Simulation summary

formula & symmetry & method & result & measured \\
\hline
M'-holmium orthotantalate & - & r2SCAN, of the electrons alone, at long wavelengths & refractive index 2.081; refractive index anisotropy (Δn) 0.087 & - \\
LaAu3 & Fm-3m & r2SCAN & average volume per atom 22.4 Å^3/atom & - \\
NbOBr2 & P-1 & HSE06 & computed E$_{g}$^dir 1.83 eV & - \\
triclinic Na$_{2}$Sr(CO$_{3}$)$_{2}$ & P1 & r2SCAN & static dielectric constant κ 8.3 & - \\
IrPS & P213 & r2SCAN & conduction-band effective mass 0.57 m₀ & - \\
tetragonal CaMg$_{3}$SiN$_{4}$ & I4$_{1}$/a & HSE06 & computed E$_{g}$^dir 3.91 eV & - \\
orthorhombic Sr$_{2}$Pd$_{2}$Cd & Immm & r2SCAN & total solar absorptance of a smooth, flat surface 42 %; −ε′/ε″ (633 nm) 0.25; reflectance R at λ = 633 nm 46 %; visible light transmittance of a film 10 nm thick 42 %; 633 nm reflectivity contrast between light polarizations 22 points; intermediate-to-maximum principal plasma frequency ratio 0.83 & - \\
monoclinic Fr$_{2}$PoO$_{3}$ & P2$_{1}$/c & r2SCAN & average volume per atom 27.0 Å^3/atom & - \\
orthorhombic LiSc$_{2}$RuC$_{4}$ & Immm & r2SCAN & magnetic moment per atom 0.00 μB/atom & - \\
tetragonal CsClF & I4/mmm & DD-r2SCANH with spin-orbit coupling & DD-r²SCANH E$_{g}$(min. direct) − E$_{g}$(fundamental) 0.00 eV & - \\
orthorhombic Th$_{2}$CuCH$_{2}$ & Immm & r2SCAN & magnetic moment per atom 0.00 μB/atom & - \\
rhombohedral Na$_{3}$TlF$_{6}$ & R3 & r2SCAN & energy relative to competing phases 3 meV/atom & - \\
orthorhombic BaAuInSb & Cmcm & r2SCAN+rVV10 & computed E$_{g}$ 0.00 eV & - \\
hexagonal Zr$_{5}$ZnSb$_{3}$ & P6$_{3}$/mcm & r2SCAN & magnetic moment per atom 0.00 μB/atom & - \\
rhombohedral LaAlH$_{6}$ & R$\bar{3}$ & r2SCAN & average volume per atom 9.6 Å^3/atom & - \\
Pb3SnTe4 & R-3m & PBEsol, harmonic & lowest zone-centre optic phonon wavenumber calculated with PBEsol (negative when imaginary) 39 cm-1; PBEsol wavenumber of the highest mode at q = 0 with no LO-TO correction 126 cm-1; PBEsol frequency of the softest cell-doubling mode (negative values denote imaginary modes) 22 cm-1; largest imaginary phonon frequency from PBEsol (shown as negative, 0 if none) 0 cm-1; upper edge of the PBEsol phonon spectrum 127 cm-1; mean vibrational frequency calculated with the PBEsol functional 72 cm-1 & Sn0.25Pb0.75Te (alloy, Fm-3m): highest zone-centre phonon 35.7 cm⁻¹ (film, 300 K, infrared reflectivity) \\